{"formula": "SnGeC14", "sg": "P-4m2, No. 115", "xc": "GGA-PBE", "calculated minimum direct band gap [eV]": 1.871}
{"formula": "Fe9CoPd2", "sg": "P4/mmm", "case": "+1.5% biaxial strain in the (001) plane, other dimensions held", "xc": "GGA-PBEsol", "density of electronic states g(E) within roughly 0.4 eV on either side of the Fermi level [states/eV per atom]": 0.846, "spin polarisation of the electronic states near the Fermi level [%]": -50.04, "maximum site-projected spin moment [Bohr magnetons]": 2.844, "average in-plane stress (tensile positive) [GPa]": 5.798}
{"formula": "tungsten semicarbide (W2C)", "sg": "Pbcn, No. 60", "case": "-1.6% (001) biaxial strain", "xc": "GGA-PBE", "longest center-to-vertex distance in the C coordination polyhedron [Å]": 2.122, "strain along the (001) plane normal [%]": 1.386}
{"formula": "GaN", "sg": "P-6m2", "xc": "PET-OMAD-S (machine-learned potential)", "remark": "doubtful: it includes the strain energy of another functional's geometry", "E_f [eV per atom]": -0.2, "experiment": "GaN (P63mc): formation enthalpy -100 kJ/mol"}